Computed values

formula	space group	system	method	remark	ω_max(Γ) [1/cm]	experimental value
ordered SrNiRuSi1.5Ge0.5	C2	-	PET-OMat-S (machine-learned potential)	without LO-TO splitting	403	-
chalcostibite copper antimony disulphide	-	(001)-plane biaxial strain: -2.4%, cell clamped out of plane	HSE06	without LO-TO splitting	365	CuSbS2 (chalcostibite, Pnma): highest zone-centre phonon = 335 cm⁻¹ (film, Raman)
defect chalcopyrite cadmium indium telluride	-	-	r2SCAN	without LO-TO splitting	172	CdIn2Te4 (I-42m): highest zone-centre phonon = 169 cm⁻¹ (infrared reflectivity)
scandium indium aluminum carbide (Sc2InAlC)	P4/mmm	-	PET-OMAD-S (machine-learned potential)	without LO-TO splitting	737	-
platinum silicide (Pt3Si)	Pm-3m	-	LDA	without LO-TO splitting	203	-
MgCd2S2Se	Imm2	-	PBEsol	without LO-TO splitting	334	-
Ag4SnSb	P4/mmm	-	PBEsol	without LO-TO splitting	147	-
HfZn3 intermetallic	Pm-3m	-	PBEsol	without LO-TO splitting	195	-
barium strontium beryllium arsenide (BaSrBeAs2)	Cmc2_1	-	PBEsol	without LO-TO splitting	503	-
Sc2O2Se	P-3m1	-	PBEsol	doubtful; without LO-TO splitting	496	-
cesium copper lead fluoride (Cs2CuPbF6)	Fm-3m	-	SevenNet-l3i5 (machine-learned potential)	without LO-TO splitting	387	-
magnesium boronitride	P4/mmm	-1.2% uniaxial strain parallel to [001]	r2SCAN	without LO-TO splitting	1789	-
TiV2Ru	Immm	-	PBEsol	without LO-TO splitting	312	-
rubidium beryllium chloride (RbBeCl3)	Cmc2_1	-	PBEsol	without LO-TO splitting	622	-
ordered K0.4Li0.6I	C2/m	-	MACE-MPA-0+D3(BJ) (machine-learned potential)	without LO-TO splitting	324	-
ordered Ge0.75Si0.25O2	C2/m	-	PET-OMAD-S (machine-learned potential)	without LO-TO splitting	834	-
ordered Sc0.5In0.25Al0.25N	R3m	-	PBEsol	without LO-TO splitting	674	-
chalcopyrite AgGaS2	I-42d	+3% biaxial strain in the (110) plane	PBEsol	without LO-TO splitting	335	unstrained AgGaS2 (I-42d): highest zone-centre phonon = 368 cm⁻¹ (a transverse E mode)
titanium digermanide	I4/mmm	cell parameters taken from MoGe2	HSE06	without LO-TO splitting	248	-
LiIn3Sb2Te2	P-4m2	-	SevenNet-0 (machine-learned potential)	without LO-TO splitting	264	-
Li2ClBr	P-4m2	-	r2SCAN	without LO-TO splitting	383	-
BaBi intermetallic	P-6m2	-	PET-OMAD-S (machine-learned potential)	without LO-TO splitting	97	-
PbO2	I41/amd	-	LDA	without LO-TO splitting	655	PbO2 (P42/mnm): highest zone-centre phonon = 653 cm⁻¹ (Raman)
Cr2Mn3Al intermetallic	P4/mmm	(001) in-plane biaxial strain of -1.5%	HSEsol	without LO-TO splitting	444	-
Ba2IrCu intermetallic	R3m	-	optB88-vdW	without LO-TO splitting	179	-
rhombohedral perovskite LaCuO3	-	(10-10)-plane biaxial strain: -1.5%, cell clamped out of plane	PET-OMAD-S (machine-learned potential)	without LO-TO splitting	577	-
ZrNbMoRu intermetallic	F-43m	-	HSE06	without LO-TO splitting	229	-
zinc-blende cadmium(II) selenide	-	(110) in-plane biaxial strain of -3%	LDA	without LO-TO splitting	186	unstrained CdSe (zincblende, F-43m): zone-centre TO phonon = 169 cm⁻¹ (300 K)
ordered Sr0.5Ca0.5GeSe2	P2/m	(001) in-plane biaxial strain of +1.2%	r2SCAN	without LO-TO splitting	202	-
rubidium dibromoiodate	P6_3/mmc	-	BEEF-vdW	doubtful: it relaxed to a cell whose proportions differ from the given one's by over 8%; without LO-TO splitting	190	-
Co2NiIn2	R3m	on the lattice of Co2NiAl2	PBEsol	without LO-TO splitting	335	-
GdTaO4	P2/c	+2% biaxial strain in the (001) plane	PET-OMat-S (machine-learned potential)	without LO-TO splitting	763	-